Task: estimate the HSE06 with spin-orbit coupling result for greenockite (CdS) (using the r2SCAN-rVV10 relaxed structure).
Answer: calculated energy gap 2.2 eV
As measured, CdS (P63mc) has a band gap of 2.42 eV (wurtzite, at Γ).

Task: estimate the revPBE+D3 result for MgGa2S4 [No. 15].
Answer: volume per atom 20 A^3/atom
Experimentally, it has a volume of 20.81 Å³/atom (diffraction).

Q: What does HSE06, corrected for spin-orbit coupling give for tetragonal TlSe?
A: The calculated energy gap is 0.8 eV.
When TlSe (I4/mcm) is measured, the band gap is 0.74 eV (298 K).

Q: What does r2SCANh give for Rb(H2SeO3)(HSeO3) [No. 19]?
A: The volume per atom is 14 A^3/atom.
Experimentally, it has a volume of 13.84 Å³/atom (diffraction).

Task: estimate the HSE06 hybrid DFT result for TlHgCl3 [Pnma].
Answer: a 9.880 Å, unit-cell parameter b 4.493 Å and c-axis length 14.254 Å
In the lab, it shows a = 9.16, b = 4.355, c = 14.04 Å (powder X-ray diffraction, on the paper's own axes).

Task: estimate the BLYP result for stannite Cu2ZnSnSe4 (remark: without LO-TO splitting).
Answer: highest phonon wavenumber at q = 0 (without LO–TO splitting) 198 cm-1
As measured, Cu2ZnSnSe4 (I-4) has a highest zone-centre phonon of 236 cm⁻¹ (powder, Raman).

Q: What does PBE0 give for Cs2AgBiCl6 double perovskite [Fm-3m]?
A: The shear modulus (isotropic average) is 8.49 GPa, the polycrystalline Young's modulus E is 22.8 GPa, the polycrystalline Poisson's ratio ν is 0.344, the elastic stiffness c11 is 37.1 GPa, the elastic stiffness c12 is 17.9 GPa and the elastic stiffness c13 is 17.9 GPa.
In experiments on Cs2AgBiCl6 (Fm-3m), the C11 is 42.8 GPa (single crystal, 293 K, Brillouin light scattering) and the C12 is 21.2 GPa (single crystal, 293 K, Brillouin light scattering).

Task: estimate the SCAN result for K2Au2SnS4 [No. 2].
Answer: heat of formation -0.8 eV/atom

Task: estimate the PBE0 result for anatase TiO2 [I41/amd] (remark: the highest of several in any direction).
Answer: ωLO(Γ) 888 cm-1

Task: estimate the revPBE+D3 result for Cu3SbSe3 [Pnma] (remark: it relaxed far from the starting structure).
Answer: a 7.695 Å, unit-cell parameter b 10.245 Å and c-axis length 6.562 Å
When Cu3SbSe3 (Pnma) is measured, a = 7.981, b = 10.604, c = 6.834 Å (powder, X-ray diffraction, on the paper's own axes).

Task: estimate the RPBE result for BaMnO3 [No. 186].
Answer: static εr 29

Task: estimate the PBE+D3 result for Hf2SnC MAX phase.
Answer: a 3.303 Å and c-axis length 14.443 Å
In the lab, it shows a = 3.32, c = 14.39 Å (211 MAX phase).